Computed values

| Compound | Space group | Case | measured | Method | Remark | Theoretical bandgap [eV] |
|---|---|---|---|---|---|---|
| GeS | R3m | (11-20) surface, 15.0 Å film | bulk GeS (orthorhombic distorted rocksalt, Pnma): band gap = 1.7 eV | HSEsol | doubtful: the cells may differ in a second way, such as a distortion that only some of them made, so their differences needn't come from the stated change | 1.1 |
| NaCl (sodium chloride) | - | (110) slab, film thickness 14.1 Å | bulk NaCl (NaCl structure, Fm-3m): band gap = 8.5 eV (approximate value) | PBE0@PBE | - | 6.4 |
| cubic Cr (chromium) | Im-3m | (111) slab, film thickness 6.5 Å | bulk Cr (bcc, Im-3m): band gap = 0 eV (a metal, no gap) | r²SCAN+rVV10 | - | 0.0 |
| CaAgP | P-62m | (10-10) surface, 6.1 Å film | - | DFT-PBE | - | 0.0 |
| Sc2InAlN4 | R-3m | (11-20) surface, 4.7 Å film | - | PBE0 | - | 1.9 |
| cubic Na3LiCl4 | P-43m | - | - | GW (G0W0@PBE) | - | 8.0 |
| monoclinic MgZnSi2N4 | P21 | - | - | DFT (LDA) | - | 3.5 |
| MgZn3Ge2Si2N8 | P1 | - | - | HSE06@PBE | - | 4.1 |
| rock-salt rubidium chloride | Fm-3m | - | band gap = 8.2 eV (rocksalt, 80 K, direct, Γ15(3/2)-Γ1 interband threshold, optical absorption) | HSE06@PBE | - | 6.2 |
| diamond-cubic Ge | Fd-3m | - | - | PW91 | - | 0.0 |
| trigonal VSe2 (vanadium diselenide) | P-3m1 | atomically thin sheet, 2 layers thick | - | DFT (LDA) | not the ground state | 0.0 |
| hexagonal Sr2Li2AlSn | P63mc | - | - | PBE+D3 | - | 0.0 |
| monoclinic Al4PAs3 | Cm | (010) slab, film thickness 6.0 Å | - | PBE0@PBE | - | 2.5 |
| monoclinic SnGeS4 | P2/m | atomically thin sheet, 1-layer | - | PBE+D3(BJ) | - | 1.0 |
| trigonal In3PAs2 | P3m1 | (11-20) slab, film thickness 4.3 Å | bulk In3PAs2 (alloy, F-43m): band gap = 0.7 eV (0 K, transmission edge and photoluminescence) | DFT-PBEsol | - | 1.6 |
| Ca2ZnN2 | I4/mmm | - | band gap = 1.6 eV (crystalline Ca2ZnN2, powder) | HSEsol | - | 1.6 |
| Rb2O | R-3m | (10-11) surface, 7.3 Å film | - | HSE06@PBE | - | 1.7 |
| orthorhombic IrCo2Ni | Pmmm | (110) slab, film thickness 4.2 Å | - | PW91 | not the ground state | 0.0 |
| rhombohedral PbTiCl6 | R3 | atomically thin sheet, 2 layers thick | - | DFT (LDA) | - | 1.9 |
| monoclinic W3S4Se2 | Cm | atomically thin sheet, 1-layer | - | PBE+D3(BJ) | - | 1.9 |
| PbS | P63mc | (10-10) surface, 14.2 Å film | bulk PbS (NaCl type, Fm-3m): band gap = 0.42 eV | hybrid DFT (HSE06) | - | 1.1 |
| monoclinic Li3Al2GaO6 | C2/m | - | - | revPBE | - | 4.8 |
| rhombohedral HfZrCN | R3m | (11-20) slab, film thickness 6.5 Å | - | vdW-DF | - | 0.0 |
| TaMo2SbN2 | P4mm | (110) surface, 8.7 Å film | - | DFT-PBEsol | - | 0.0 |
| monoclinic SnGeS2Se2 | Pm | atomically thin sheet, 2 layers thick | - | SCAN | - | 0.4 |
| orthorhombic CdZn2S2Se | F222 | - | - | DFT-PBE | - | 1.2 |
| Ta2O5 | Cmmm | (010) surface, 6.6 Å film | bulk Ta2O5 (phase not stated): band gap = 3.9 eV | PBE+rVV10L | - | 1.9 |
| perovskite sodium antimonate | - | (100) slab, film thickness 8.2 Å | bulk NaSbO3 (ilmenite, R-3): band gap = 3.6 eV | HSE06@PBE | - | 2.6 |
| hexagonal HfSe2 (hafnium diselenide) | P63/mmc | atomically thin sheet, 2 layers thick | bulk HfSe2 (P-3m1): band gap = 1.1 eV | PBE+D3(BJ) | - | 0.5 |
| trigonal HfTe2 (hafnium ditelluride) | P-3m1 | - | - | optB88-vdW | - | 0.0 |
| orthorhombic LaNiC2 (lanthanum nickel carbide) | Amm2 | (010) slab, film thickness 9.1 Å | bulk LaNiC2 (Amm2): band gap = 0 eV (a metal, no gap) | DFT (r2SCAN) | - | 0.0 |
| Zr2IrAuSn2 | R3m | (11-20) surface, 9.0 Å film | - | DFT-PBE | - | 0.0 |